## monoclinic BeAl2SiN4 in Pc
DD-RSH-CAM results
theoretical DD-RSH-CAM band gap: 7.47 eV

## tetragonal Ag2InBS4 in I-4
DD-RSH-CAM results
theoretical DD-RSH-CAM band gap: 2.56 eV

## orthorhombic C2N2 in Pbca, against: Si
DD-RSH-CAM results
theoretical DD-RSH-CAM band gap: 8.52 eV

## monoclinic P2Te2O9 in Cc
DD-RSH-CAM results
theoretical DD-RSH-CAM band gap: 6.53 eV
observed: band gap 4.3 eV

## cubic NaBa2ReO6 in Fm-3m
DD-RSH-CAM results
theoretical DD-RSH-CAM band gap: 4.47 eV

## monoclinic MgSnF4 in C2
DD-RSH-CAM results
theoretical DD-RSH-CAM band gap: 6.04 eV

## dolomite-type MgSn(BO3)2
DD-RSH-CAM results
theoretical DD-RSH-CAM band gap: 7.93 eV

## beta-NaGaO2
DD-RSH-CAM results
theoretical DD-RSH-CAM band gap: 6.97 eV